According to r²SCAN, a H_i^{0} center in HfPd2Ag (P4/mmm) (32 atoms/cell) has a density of states within about 0.4 eV of the Fermi energy of 0.337 states/eV per atom.

At the r²SCAN+D3(BJ) level, the (10-10) surface of SrZn2 (P63/mmc) (10.0 Å film) shows a specific surface energy of 0.74 J m⁻².

At the GGA-PBEsol level, a V_Pt^{0} center (site 1 of 2) in MnRhPt6 (I4/mmm) (vs. pure elements, 32 atoms/cell) shows a formation energy of 1.53 eV.

According to LDA, the (100) Sc2Zn surface (I4/mmm) (4.9 Å thick layer) has a density of states within about 0.2 eV of the Fermi energy of 1.533 states/eV per atom.

According to HSE, the (11-20) LiO surface (P-6m2) (4.7 Å thick layer) has an average nearest-neighbor distance of 1.686 Å, a film thickness measured between the outermost atomic centers of 3.015 Å and a shortest interatomic distance of 1.477 Å.

According to optB88-vdW, ZrTi5C6 (C2/m) has a density of states within about 0.4 eV of the Fermi energy of 0.164 states/eV per atom.

At the SevenNet-0 (machine-learned potential) level, a neutral Bi-on-In antisite in RbInBiH (R3m) (32-atom cell, from the pure elements) shows a formation energy of 0.31 eV.

According to DD-RSH-CAM, a neutral S vacancy (site 3 of 6) in HfZrPtS6 (P3m1) (36-atom cell) (remark: doubtful: the moment doesn't fit the electron count, so bands are partly filled on this k-mesh) has a theoretical widest band gap in the vicinity of the Fermi level of 0.357 eV, a theoretical gap between the highest occupied and lowest unoccupied levels of 0.000 eV, a net spin magnetization integrated over the cell of 1.5 Bohr magnetons and a maximum atom-resolved spin moment of 0.165 Bohr magnetons.

According to MS0, Lu substituting for Sc (6-fold site) in Sc5InAl2 (I4/mcm) (1 in 20) (remark: doubtful: it includes the strain energy of another functional's geometry) has a substitutional energy of 0.23 eV.

At the r²SCAN+rVV10 level, In2MnTeO8 (Cmmm) (remark: doubtful) shows a directionally averaged hole effective mass (harmonic mean) of 5.255 m0.

Experimentally, GeO2 (P42/mnm) has a volume of 9.21 Å³/atom (diffraction). According to MACE-MPA-0 (machine-learned potential), α-PbO2-type GeO2 has a volume per atom of 9.6 A^3/atom.

At the r²SCAN+SOC level, Ba5GaSi2 (Fmmm) shows a density of states within about 0.4 eV of the Fermi energy of 0.835 states/eV per atom.

At the sX-LDA level, the (11-20) AlBN2 surface (R3m) (4.3 Å thick layer) shows an ionization potential of 5.64 eV.

According to r²SCAN+D3(BJ), In4Se3S (P2/m) has a theoretical energy band gap of 0.97 eV.

At the HSE level, a Sb_Sn center in Y4CSn2 (I4/mmm) (on 1 of 10 sublattice sites) shows a substitutional energy of -0.54 eV.

At the vdW-DF level, a Ga_Sn center (site 1 of 2) in Sn2PtS3Se3 (P3m1) (12.5% Ga-doped) (remark: doubtful: the moment doesn't fit the electron count, so bands are partly filled on this k-mesh) shows a net spin magnetization integrated over the cell of 0.573 Bohr magnetons and a maximum atom-resolved spin moment of 0.051 Bohr magnetons.